| Formula | Space group | System | experiment | Method | Remark | Result |
|---|---|---|---|---|---|---|
| AsBeLi | P4/nmm | - | - | RPA on RPBE's orbitals, for r2SCAN's lowest face | - | RPA surface energy 0.46 J/m² |
| ScHf4NbSi4 | P4/m | - | - | DFT (r2SCAN) | - | density 9.04 g cm⁻³; E_hull (compound itself excluded from the hull) 30 meV atom⁻¹; cohesive energy 6.28 eV atom⁻¹; D(EF) 0.62 per eV per atom |
| Bi4GeSe7 | P-3m1 | - | - | HSE06+D3 | - | formation enthalpy -0.38 eV atom⁻¹ |
| AlBr3La3 | Pm-3m | - | - | r2SCAN+rVV10 | - | V/N 33.1 Å3/atom |
| CuInMg2Se4 | Cm | (11-1) slab | - | DFT (r2SCAN) | - | surface energy per unit area 0.43 J/m² |
| double perovskite La2NaO6Ta | - | (011) slab | - | r2SCAN+rVV10 | about 1.7 eV more on a face of like energy | E_vac − E_CBM (semilocal DFT) 0.05 eV; ionization potential (semilocal DFT) 4.59 eV |
| CuTe2Y | P3m1 | - | CuTe2Y (low-temperature trigonal, P-3m1): band gap 0.6 eV (ceramic) | hybrid DFT (HSE06) | - | calculated minimum direct band gap 2.11 eV; calculated electronic band gap Eg with SOC included 0.93 eV |
| HfTi2N3 | P-3m1 | - | - | DFT (r2SCAN) | - | magnetic moment per atom 0.00 Bohr magnetons per atom |
| CsDyMo2O8 | Pccm | NSP calculation | - | r2SCAN+rVV10 | - | density 5.42 g cm⁻³ |
| AgF5Mg2 | Cmcm | - | - | DFT (r2SCAN) | - | shear modulus of elasticity 30 GPa; Young's modulus of elasticity 80 GPa |
| 3R-silver indium oxide | - | - | - | DFT (r2SCAN) | - | equilibrium crystal shape (ECS) elongation 1.52; flatness of the equilibrium crystal shape 1; dominant facet family's share of the equilibrium crystal shape (ECS) area 74.5 %; Wulff-averaged surface energy 0.87 J/m²; Wulff crystal sphericity 0.85 |
| warwickite BGaMgO4 | - | - | - | r2SCAN+rVV10 | - | magnetic moment per atom 0.00 Bohr magnetons per atom |
| AgBaP | P6_3/mmc | - | - | hybrid DFT (HSE06) | - | calculated minimum direct band gap 1.10 eV; calculated electronic band gap Eg with SOC included 0.73 eV |
| dolomite-type SrSn(BO3)2 | R-3 | interstitial S | - | the study of a defect (r2SCAN, against HSE06's band edges) | - | defect formation energy at mid-gap under the most favorable growth conditions 3.95 eV; interstitial formation energy at mid-gap (elemental reference) 3.71 eV |
| GaPtTi | P6_3/mmc | (11-23) slab | - | DFT (r2SCAN) | - | surface energy per unit area 1.79 J/m² |
| C4HfNb3 | Pm-3m | - | - | DFT (LDA) | - | density 9.46 g cm⁻³; E_hull (compound itself excluded from the hull) 12 meV atom⁻¹; D(EF) 0.32 per eV per atom |
| NbO32Pd23Sr8 | Imm2 | - | - | DFT (r2SCAN) | - | V/N 12.6 Å3/atom |
| Ba3Bi2O8 | R-3m | - | - | hybrid DFT (HSE06) | - | calculated minimum direct band gap 3.06 eV; calculated electronic band gap Eg with SOC included 3.07 eV; density 6.56 g cm⁻³; E_hull (compound itself excluded from the hull) 82 meV atom⁻¹ |
| KCu4S3 | P4/mmm | - | band gap 0 eV (metallic, no gap) | DFT (r2SCAN) | - | calculated energy gap 0.00 eV |
| Mg3N4W | Pmn2_1 | wavelength: 589 | - | HSE06 with independent particles | - | absorption coefficient α at λ = 589 nm from the HSE06 band structure 0 per μm; ε∞ (HSE06-IPA) 4.67; Abbe value based on the HSE06 electronic structure 25.4 |
| Rh2O3(II)-type alumina | - | cobalt replacing aluminum | - | the study of a defect (r2SCAN, against HSE06's band edges) | - | defect formation energy at mid-gap under the most favorable growth conditions 0.65 eV |
| Sr3(BO3)2 | R-3c | no spin | - | DFT (r2SCAN) | - | formation enthalpy -3.10 eV atom⁻¹ |
| HfSi2O6 | C2/c | interstitial F | - | DFT (r2SCAN) | - | interstitial fluorine binding energy 0.06 eV; change in cell volume induced by one extra fluorine atom 5.7 Å³; ΔM_tot of the cell on adding one F atom 1 μB |
| AgAl31O48 | R3 | - | - | DFT (r2SCAN) | - | B0 252 GPa |